Computed values

crystal & symmetry & case & theory & remark & result & measured \\
\hline
MoCrNi$_{2}$ & No. 123 & - & SevenNet-0 (machine-learned potential) & - & C44 113.7 GPa; Poisson's ratio from the Hill-averaged bulk and shear moduli 0.370; longitudinal wave speed c$_{L}$ in a polycrystal 6.426 km s⁻¹; transverse wave speed c$_{T}$ in a polycrystalline solid 2.916 km s⁻¹; θ$_{D}$ from elastic constants 424.4 K & - \\
NiFe & No. 129 & - & vdW-DF & - & magnetic moment 1.57 μB per atom & Fe0.5Ni0.5 (alloy, Fm-3m): saturation moment per atom 1.65 μB (magnetisation) \\
CaMg$_{4}$Sc & No. 187 & - & LAK & - & DOS within ~0.4 eV of E$_{F}$ 0.750 states/eV per atom & - \\
ordered W$_{0.75}$Mo$_{0.25}$O$_{3}$ & No. 99 & - & DFT (PBEsol) & - & ΔE$_{f}$ -2.15 eV atom⁻¹ & - \\
Sb$_{2}$SeTe$_{2}$ & - & freestanding sheet, isotropic in-plane strain of +2.25% & DFT-LDA & doubtful & E$_{vac}$ − E$_{CBM}$ 5.11 eV & - \\
brookite (TiO$_{2}$) & - & biaxial ε$_{∥}$ = -4.5%, (001) plane & DFT (PBE) & doubtful & E$_{strain}$ 44.59 meV/atom & - \\
YPdGa$_{2}$ & No. 65 & - & r2SCAN meta-GGA & - & DOS within ~0.2 eV of E$_{F}$ 0.444 states/eV per atom & - \\
HfMoN$_{2}$ & No. 187 & biaxial ε$_{∥}$ = +2%, (0001) plane & DFT (PBEsol) & - & DOS within ~0.2 eV of E$_{F}$ 0.630 states/eV per atom; E$_{strain}$ 13.28 meV/atom; half-trace of the in-plane stress tensor (compression negative) 9.876 GPa & - \\
CsKNO$_{8}$Br & No. 119 & - & DFT-LDA & - & average volume per atom 15.8 Å^3/atom & - \\
HfW$_{3}$Si$_{8}$ & No. 65 & - & DFT (PBEsol) & - & average volume per atom 13.9 Å^3/atom & - \\
AgCrS$_{2}$ & No. 160 & biaxial ε$_{∥}$ = -2%, (0001) plane & HSEsol & - & magnetic moment 0.75 μB per atom & - \\
Ge$_{2}$C$_{3}$ & No. 160 & - & DFT-LDA & - & average volume per atom 10.7 Å^3/atom & - \\
YHfFe$_{4}$ & No. 216 & treated as non-magnetic & DFT (PBEsol) & - & DOS within ~0.2 eV of E$_{F}$ 1.764 states/eV per atom; energy relative to the ferromagnetically initialized state 154.5 meV per Fe atom & - \\
WMoO6 & Pmm2 & - & DFT (PBEsol) & - & ΔE$_{f}$ -2.10 eV atom⁻¹ & - \\
K2TaNbO6 & P4mm & -2% biaxial strain in the (001) plane & DFT (PBE) & - & unit-cell edge length a 3.931 Å; lattice parameter c 8.579 Å; density ρ 5.612 g cm⁻³; average nearest-neighbor distance 2.087 Å; shortest bond length from Nb to its first coordination sphere 1.838 Å; longest center-to-vertex distance in the Nb coordination polyhedron 2.451 Å & - \\
Sr2SnRuO6 & I4/m & - & DFT (PBEsol) & - & DOS within ~0.2 eV of E$_{F}$ 0.490 states/eV per atom; spin polarization ratio near the Fermi energy -99.74 % & - \\